Computed values

[PBEsol] ordered In₀.₅Ga₀.₅As (Cm, monoclinic), +1.6% uniaxial strain along [010]: V/N = 25.5 Å3/atom
[PBE] Pd₂NCl (P4₂, tetragonal): V/N = 19.8 Å3/atom
[Stillinger-Weber (force field)] Zn₃SSeTe (P3m1, trigonal): V/N = 23.8 Å3/atom
[GFN1-xTB (tight binding)] NiSi (F4̄3m, cubic): V/N = 18.0 Å3/atom [measured: NiSi (Pnma): volume 12.10 Å³/atom (diffraction)]